dolomite CaMg(CO3)2 / GGA-PBEsol / calculated electronic band gap 5.06 eV
Ba(IO3)2·H2O in C2/c / BEEF-vdW / average volume per atom 16.4 Å^3/atom [measured: volume 14.91 Å³/atom (diffraction)]